When DyMnO3 (orthorhombic perovskite, Pnma) is measured, the bulk modulus is 170 GPa (300 K, synchrotron powder XRD in diamond anvil cell). At the r²SCAN+U level, DyMnO3 [P63cm] shows a bulk elastic modulus of 169 GPa. At the r²SCAN level, NiCoTe₆ [R-3] shows a bulk elastic modulus of 69 GPa. At the r²SCAN level, C14 TaMn₂ shows a bulk elastic modulus of 119 GPa. At the r²SCAN+rVV10 level, Y7FeI12 [R-3] shows a bulk elastic modulus of 22 GPa. At the r²SCAN level, TaWMo₄ [Cmmm] shows a bulk elastic modulus of 271 GPa. At the r²SCAN+rVV10 level, SrCuScTe₂Se [Cmcm] shows a bulk elastic modulus of 53 GPa. At the r²SCAN level, rubidium silicofluoride [Fm-3m] shows a bulk elastic modulus of 22 GPa. According to r²SCAN, rubidium dysprosium double sulfate [Pnna] has a bulk elastic modulus of 40 GPa. According to r²SCAN, Cu₄Au₃Zn₄ [Immm] has a bulk elastic modulus of 141 GPa. According to r²SCAN, LaCu4Ga [F-43m] has a bulk elastic modulus of 104 GPa. At the r²SCAN level, Ba₂Mg₂CuP₃ [P6₃/mmc] shows a bulk elastic modulus of 58 GPa. According to r²SCAN+U, Zn₃Fe₂(SeO₃)₆ [P2₁/c] has a bulk elastic modulus of 54 GPa.